Calculated properties

[r2SCAN meta-GGA] orthorhombic NiScSn [Pnma], axes b < a < c: lattice constant a = 6.672 Å, b-axis lattice constant = 4.348 Å, c-axis length = 7.442 Å; vs observed: a = 6.637 Å (X-ray diffraction, on the paper's own axes)
[DFT (PBEsol)] AlN (wurtzite), B content 20.8% of cation sites, stress-free, one quasi-random Al38B10N48 cell (remark: not checked against measurements): a = 3.002 Å, unit-cell parameter c = 4.817 Å
[r2SCAN meta-GGA] wurtzite AlN with La on 16.7% of the cation sites, stress-free, one quasi-random Al40La8N48 cell (remark: not checked against measurements): a = 3.251 Å, unit-cell parameter c = 5.200 Å
[DFT-LDA] wurtzite GaN doped with Ge (18.8% of cation sites), charge-compensated by cation vacancies (6.25% of cation sites), stress-free, one quasi-random Ga36Ge9N48 cell (remark: not checked against measurements): a = 3.146 Å, unit-cell parameter c = 5.128 Å
[r2SCAN+rVV10] layered hexagonal (held flat) GaN with La on 33.3% of the cation sites, clamped to the wurtzite phase's (0001) plane at +1% biaxial strain, one quasi-random Ga32La16N48 cell (remark: not checked against measurements): a = 3.466 Å, unit-cell parameter c = 5.830 Å
[r2SCAN meta-GGA] cubic Cu3Pt [Pm-3m]: lattice constant a = 3.6837 Å; vs observed: a = 3.682 Å (ordered Cu3Au type)
[r2SCAN meta-GGA] FeB-type SiZr, axes b < c < a: lattice constant a = 7.008 Å, b-axis lattice constant = 3.793 Å, c-axis length = 5.316 Å; vs observed: a = 6.993, b = 3.784, c = 5.3 Å (powder, Debye-Scherrer XRD, on the paper's own axes)
[r2SCAN+rVV10] 180° DW on (10-10) in wurtzite-type Al0.870Sc0.130N, the zigzag inversion boundary IDB*, one random arrangement of 216 sites: single-domain lattice constant a = 3.162 Å, c (single domain) = 4.999 Å
[r2SCAN meta-GGA] wurtzite AlN with 16.7% Zn and 16.7% Zr on the cation sublattice, (0001) film at +3% biaxial strain, one quasi-random Al32Zn8Zr8N48 cell (remark: not checked against measurements): a = 3.322 Å, unit-cell parameter c = 4.925 Å
[DFT (PBEsol)] Mg-doped rocksalt Al0.67Sc0.33N with 18.8% cation substitution and charge-compensating vacancies on 6.25% of the nitrogen sites, stress-free, one quasi-random Al23Sc16Mg9N45 cell (remark: not checked against measurements): a = 4.286 Å
[r2SCAN+rVV10] perovskite SrHfO3 with 1 N and 1 F both substituting for O per 8 formula units, lowest arrangement found, stress-free, space group P1, pseudocubic axes a ≤ b ≤ c (remark: not checked against measurements): lattice constant a = 4.066 Å, b lattice parameter = 4.071 Å, c-axis length = 4.112 Å, cell volume per formula unit = 68.06 Å^3, average cation–anion–cation bond angle between linked octahedra = 157.3 °, maximum absolute deviation of the lattice angles α, β, γ from 90° = 0.2 °
[r2SCAN meta-GGA] zinc blende AlN with In on 41.7% of the cation sites, stress-free, one quasi-random Al28In20N48 cell (remark: not checked against measurements): a = 4.623 Å